Formula; Symmetry; experiment; Method; Bulk modulus B [GPa]
PdTi; P4/mmm; -; GGA-PBEsol; 176
L11 NiCu; R-3m; -; GGA-PBEsol; 199
antifluorite dimagnesium silicide; -; bulk modulus 55 GPa; GGA-PBEsol; 57
In2GaSb3; I-4m2; -; PET-OMAD-S (machine-learned potential); 44
SrZn2As2; P-3m1; -; GGA-PBE; 55
zinc-blende boron monophosphide; -; bulk modulus 173 GPa (zinc blende, elastic measurements); PET-OMAD-S (machine-learned potential); 159
SrSn3Te4; Pm-3m; -; LDA; 49
CsCl-type NiGa; -; -; PET-OMAD-S (machine-learned potential); 153
Na2Zn; I4/mcm; -; GGA-PBEsol; 18
tetragonal zinc(II) fluoride; -; bulk modulus 105.2 GPa (adiabatic); GGA-PBEsol; 112
Zr2RuN; P63/mmc; -; GGA-PBEsol; 205
Mg3P2 (trimagnesium diphosphide); P-3m1; -; GGA-PBEsol; 64